DFT results

formula  space group  system  method  computed lowest direct band-gap energy E_dir [eV]  measured
silica (SiO₂)  Fddd  -  HSE06@PBE  7.455  SiO2 (P42/mnm): optical gap = 8.75 eV (single crystal, 290 K, optical absorption threshold)
BBe₂F₂O₃Rb  R32  constrained to the KBe₂BO₃F₂ lattice  DFT (r2SCAN)  7.262  unstrained BBe2F2O3Rb (R32): optical gap = 8.18 eV (UV absorption edge)